Formula	Symmetry	System	Functional	Result	measured
double perovskite Ca2MnWO6	-	-	HSE	largest spin moment on one atom 4.514 μB	ordered moment = 4.91 μB (for Mn, 1.9 K, neutron powder diffraction)
Fe4CoPd3	P4/mmm	-	r²SCAN	density of states within about 0.2 eV of the Fermi level 0.574 states/eV per atom; spin polarisation near the Fermi level -58.35 %; largest spin moment on one atom 3.301 μB	-
LaNiSn	P-62m	-	GGA-PBEsol	energy of formation -0.7 eV per atom	-
C8H8OS2	P-1	(001) biaxial strain, ε = +0.5%	LDA	mean electron mass 4.86 electron masses	-